Simulation summary

According to PW91, Ag3Cu2In [P-6m2, no. 187] (-1.5% biaxial strain in the (0001) plane) has an average volume per atom of 16.5 A^3/atom.
According to DFT (PBEsol), CaCd2P2 [P-3m1] (-1% biaxial strain in the (0001) plane) has an average volume per atom of 21.4 A^3/atom. In the lab, unstrained CaCd2P2 (P-3m1) shows a volume of 22.28 Å³/atom (diffraction).